Q: What does PBEsol give for monoclinic MoP<sub>2</sub> (No. 12)?
A: The average nearest-neighbor distance at the 8-coordinate Mo site is 2.509 angstrom.

Task: estimate the PET-OMat-S (machine-learned potential) result for wurtzite CdO (No. 186) (-1% biaxial strain in the (11-20) plane).
Answer: E<sub>strained</sub> − E<sub>unstrained</sub> 0.926 meV atom⁻¹ and mean in-plane normal stress in the tension-positive convention -0.824 GPa

Task: estimate the PET-OMAD-S (machine-learned potential) result for trigonal Ga<sub>5</sub>AlN<sub>6</sub> (No. 156).
Answer: E<sub>f</sub> -0.76 eV per atom

Q: What does PET-OMAD-S+D3(BJ) (machine-learned potential) give for beta-ZnP<sub>2</sub>O<sub>6</sub> (+2% biaxial strain in the (001) plane)?
A: The mean atomic volume is 13.3 Å3/atom.
Experiment gives unstrained ZnP2O6 (Cc) a volume of 13.17 Å³/atom (293 K, diffraction).

Q: What does PBE give for tetragonal Sr<sub>2</sub>TiZrO<sub>6</sub> (No. 123)?
A: The calculated direct band gap is 2.131 eV.

Q: What does r²SCAN give for trigonal Fe<sub>2</sub>AlF<sub>9</sub> (No. 164)?
A: The net magnetic moment μ is 0.00 Bohr magnetons per atom.

Q: What does MACE-MPA-0 (machine-learned potential) give for rhombohedral Ti<sub>3</sub>AlN<sub>4</sub> (No. 166) (remark: without LO-TO splitting)?
A: The top zone-centre optical mode is 713 cm^-1.

Task: estimate the PBEsol result for IrNi3 (R-3m) (remark: doubtful: it includes the strain energy of another functional's geometry).
Answer: E<sub>f</sub> 0.10 eV per atom

Q: What does LDA give for Co2B (I4/mcm) (+1% biaxial strain in the (001) plane)?
A: The calculated bandgap is 0.00 eV.
Experiment gives unstrained Co2B (I4/mcm) a band gap of 0 eV (a metal, no gap).

Q: What does revPBE give for Lu₂TiAlO₆ (I4/m)?
A: The net magnetic moment μ is 0.09 Bohr magnetons per atom.

Q: What does PBE give for cubic Mn<sub>6</sub>Au<sub>8</sub>Zn<sub>15</sub> (No. 225)?
A: The largest local magnetic moment (spin contribution) is 3.590 μB.

Task: estimate the PBEsol result for hexagonal LaMn<sub>3</sub>Si<sub>2</sub> (No. 191) (spins ferromagnetic).
Answer: lattice parameter along the a axis 5.329 angstrom, unit cell dimension c 3.678 angstrom, crystallographic density D<sub>x</sub> 6.607 g/cm3 and mean nearest-neighbour distance 2.511 angstrom

Q: What does PBEsol give for In2SiGeO7 (Cm) (on the lattice of Y2SiGeO7) (remark: doubtful)?
A: The orientationally averaged effective hole mass (harmonic average) is 1.450 m_e.

Q: What does r²SCAN give for orthorhombic NdGeSi (No. 74) (-3% biaxial strain in the (001) plane)?
A: The net magnetic moment μ is 1.12 Bohr magnetons per atom.

Task: estimate the PBE+U result for orthorhombic SrLaNiO<sub>4</sub> (No. 63).
Answer: E<sub>f</sub> -2.67 eV per atom

Task: estimate the RPBE result for monoclinic PtPdF<sub>8</sub> (No. 5).
Answer: mean atomic volume 13.7 Å3/atom

Task: estimate the LDA result for monoclinic AgAuNi<sub>4</sub>Sn<sub>4</sub> (No. 6) (+1.2% uniaxial strain along [010]).
Answer: DOS within ~0.2 eV of E<sub>F</sub> 0.362 states/eV per atom, E<sub>strained</sub> − E<sub>unstrained</sub> 0.941 meV atom⁻¹ and axial stress under uniaxial loading (tensile positive) 1.430 GPa

Task: estimate the HSE06 result for cubic Na<sub>3</sub>SbSe<sub>4</sub> (-1.2% biaxial strain in the (001) plane).
Answer: calculated direct band gap 1.805 eV

Q: What does PET-OMat-S (machine-learned potential) give for a free-standing 2D crystal of BiSbSe<sub>2</sub>Te (-2% biaxial strain in its plane) (remark: without LO-TO splitting)?
A: The top zone-centre optical mode is 189 cm^-1.

Q: What does SevenNet-l3i5 (machine-learned potential) give for orthorhombic NbVN<sub>2</sub> (No. 25) (remark: without LO-TO splitting)?
A: The top zone-centre optical mode is 605 cm^-1.

Q: What does PBEsol give for orthorhombic PtAu (No. 74)?
A: The calculated bandgap is 0.00 eV.
When Au0.5Pt0.5 (alloy) is measured, the band gap is 0 eV (metallic, no gap).

Q: What does PBE give for cubic NbAs (No. 225)?
A: The E<sub>f</sub> is -0.24 eV per atom.

Q: What does PBE give for monoclinic ZrNb<sub>7</sub> (No. 10) (-2.25% biaxial strain in the (100) plane, other dimensions held)?
A: The DOS within ~0.2 eV of E<sub>F</sub> is 1.461 states/eV per atom.

Task: estimate the PET-OMat-S+D3(BJ) (machine-learned potential) result for ZrSn3S3Se5 (Pm).
Answer: G<sub>H</sub> 18.19 GPa, Hill-averaged Young's modulus 46.52 GPa and Poisson's ratio from the Hill-averaged bulk and shear moduli 0.279

Task: estimate the HSE06 result for a free-standing 2D crystal of SnGeSb<sub>4</sub>Se<sub>8</sub> (remark: doubtful: the step to a band edge, which was taken from another method's bands, may not hold here).
Answer: calculated bandgap 0.40 eV

Q: What does GFN1-xTB (tight binding) give for a sheet of WMoSe3S?
A: The calculated bandgap is 1.67 eV.

Task: estimate the r2SCAN+D4 result for rock-salt AgF (Fm-3m).
Answer: mean atomic volume 14.7 Å3/atom
Experiment gives it a volume of 14.89 Å³/atom (diffraction).

Q: What does PBE give for monoclinic HfGe<sub>4</sub>SiN<sub>8</sub> (No. 12)?
A: The crystallographic density D<sub>x</sub> is 6.834 g/cm3, the mean nearest-neighbour distance is 1.935 angstrom, the lattice parameter along the a axis is 10.30 angstrom, the unit cell dimension b is 5.908 angstrom, the unit cell dimension c is 5.953 angstrom and the ∠(a, c) of the conventional cell is 125.2 degrees.

Q: What does CHGNet 0.3.0 (machine-learned potential) give for Ba₂CeCu₃O₇ (Pmmm)?
A: The mean atomic volume is 14.0 Å3/atom.

Task: estimate the GFN1-xTB (tight binding) result for monoclinic GeSi<sub>2</sub>N<sub>4</sub> (No. 6) (+1.6% uniaxial strain along [001]).
Answer: effective mass of electrons 0.93 m_e

Task: estimate the PBEsol result for NiSi (Pmmn).
Answer: DOS within ~0.2 eV of E<sub>F</sub> 0.273 states/eV per atom, Fermi velocity averaged over the Fermi surface 5.899 10⁵ m/s and total-energy difference E − E_P213 -42.90 meV atom⁻¹

Q: What does PBE+U give for orthorhombic KNiTlF<sub>6</sub> (No. 74)?
A: The calculated band gap on the k-point mesh, which may exceed the true gap (0 if below 0.1 eV) is 2.32 eV.